BiGaCl6 (R-3)
functional: SevenNet-0 (machine-learned potential)
E_f: -1.03 eV per atom

tetragonal Al4PtSi (P4/mmm, no. 123)
functional: DFT (r2SCAN)
E_f: -0.51 eV per atom

tetragonal BaLa2O2 (I4/mmm, no. 139)
functional: DFT-PBEsol
E_f: -2.27 eV per atom

orthorhombic ordered In0.25Al0.75P0.25Sb0.75 (Pmm2, no. 25)
functional: DFT (r2SCAN)
E_f: -0.30 eV per atom

tetragonal Cl5Cs2Tl (I4mm, no. 107)
functional: hybrid DFT (HSE06)
E_f: -1.47 eV per atom

rhombohedral AlGaS3 (R3m, no. 160)
functional: PET-OMAD-S+D3(BJ) (machine-learned potential)
E_f: -0.94 eV per atom

rhombohedral ordered Zn2PCl0.5I0.5 (R-3m, no. 166)
functional: PET-MAD-S 1.6 (machine-learned potential)
E_f: -0.34 eV per atom

rhombohedral ordered Sn0.5Ge1.5C5 (R3m, no. 160)
functional: hybrid DFT (HSE06)
remark: doubtful: it includes the strain energy of another functional's geometry
E_f: 0.86 eV per atom

monoclinic AgCo3Cu4 (P2/m, no. 10)
functional: DFT (r2SCAN)
remark: doubtful: it includes the strain energy of another functional's geometry
E_f: 0.22 eV per atom

trigonal CCr4NZn2 (P-3m1, no. 164)
functional: DFT (r2SCAN)
E_f: -0.02 eV per atom

monoclinic As3BiRu2 (Pm, no. 6)
functional: hybrid DFT (HSE06)
remark: doubtful: it includes the strain energy of another functional's geometry
E_f: -0.39 eV per atom

monoclinic BN8ScY6 (P2/m, no. 10)
functional: DFT (r2SCAN)
E_f: -1.44 eV per atom

monoclinic ordered InGaBiAs0.5Sb0.5 (C2, no. 5)
functional: DFT (r2SCAN)
E_f: -0.16 eV per atom

perovskite O3RbU
functional: DFT-PBEsol
E_f: -2.86 eV per atom
measured: formation enthalpy -1521 kJ/mol (298.15 K, solution calorimetry)

orthorhombic Cl2LiO4Sb3 (Amm2, no. 38)
functional: DFT-PBEsol
E_f: -1.43 eV per atom

tetragonal ordered Mo0.5W0.5O3 (P4mm, no. 99)
functional: DFT (r2SCAN)
E_f: -2.19 eV per atom

rhombohedral Bi7Ga5In2 (R3m, no. 160)
functional: DFT-PBEsol
E_f: 0.07 eV per atom

Ti4NbW3Cu4 (P-1)
functional: DFT (r2SCAN)
E_f: -0.11 eV per atom

monoclinic Ag3Ga2 (C2/m, no. 12)
functional: MACE-MPA-0 (machine-learned potential)
E_f: 0.06 eV per atom

Ga3Al3P4Sb2 (P3m1)
functional: PBEsol+SOC
E_f: -0.27 eV per atom

monoclinic C4H14I2CoN2O6 (P21/c, no. 14)
functional: DFT-PBEsol
E_f: -0.69 eV per atom

orthorhombic magnesium orthogermanate (Cmc21, no. 36)
functional: DFT (r2SCAN)
E_f: -2.51 eV per atom

cubic HfNbO6Pb2 (Fm-3m, no. 225)
functional: DFT-PBEsol
E_f: -2.28 eV per atom

tetragonal Al3FeIr2 (P4/mmm, no. 123)
functional: DFT-PBEsol
E_f: -0.78 eV per atom

trigonal BiTiZr6 (P-3, no. 147)
functional: r²SCAN+D3(BJ)-ATM
E_f: -0.13 eV per atom

orthorhombic AsMo2N (Pmm2, no. 25)
functional: DFT (r2SCAN)
E_f: -0.13 eV per atom

orthorhombic AsBi3Ca8O2 (Amm2, no. 38)
functional: DFT (r2SCAN)
E_f: -1.79 eV per atom

rhombohedral NiRuSi3V (R3m, no. 160)
functional: DFT (r2SCAN)
E_f: -0.35 eV per atom

monoclinic BiSbSc2Te6 (Cm, no. 8)
functional: r²SCAN+rVV10+SOC
remark: doubtful: it includes the strain energy of another functional's geometry
E_f: -0.78 eV per atom

V2B (I4/mcm)
functional: DFT (LDA)
remark: doubtful: it includes the strain energy of another functional's geometry
E_f: -0.60 eV per atom

tetragonal LaMnSb2 (P4/nmm, no. 129)
functional: DFT (LDA)
remark: doubtful: it includes the strain energy of another functional's geometry
E_f: -0.55 eV per atom

Co5Pd3 (R3m)
functional: PET-OMat-S (machine-learned potential)
E_f: 0.08 eV per atom